DFT results

| crystal | space group | method | volume [Å³ per atom] | lab value |
|---|---|---|---|---|
| KMoO3F | P21/m | HSE06 | 16 | - |
| LiAuSe (lithium gold selenide) | Fddd, no. 70 | r2SCAN+rVV10 | 21 | - |
| SrYPd4Ga2 | P-6m2 | PBEsol | 20 | - |
| CuNbOCl₄ | P4/n, no. 85 | r2SCAN+rVV10 | 20 | - |
| intermetallic MgAl₂ | I4/mmm, no. 139 | r2SCAN | 18 | - |
| intermetallic TiW₃ | Fm-3m, no. 225 | r2SCAN | 16 | - |
| MgZr₄C₃ (magnesium zirconium carbide) | R-3m, no. 166 | r2SCAN | 16 | - |
| Hg₂NbCl₇ (mercury niobium chloride) | Cc, no. 9 | r2SCAN+rVV10 | 27 | - |
| K₂LiCu₂S₃ (potassium lithium copper sulfide) | Amm2, no. 38 | r2SCAN | 24 | - |
| NaHTe | P21/m | r2SCAN | 24 | - |
| ThRu₃B₂ (thorium ruthenium boride) | P6/mmm, no. 191 | r2SCAN | 14 | volume 13.54 Å³/atom (diffraction) |
| MgZn₂Cl₆ (magnesium zinc chloride) | I2₁2₁2₁, no. 24 | rev-vdW-DF2 | 25 | - |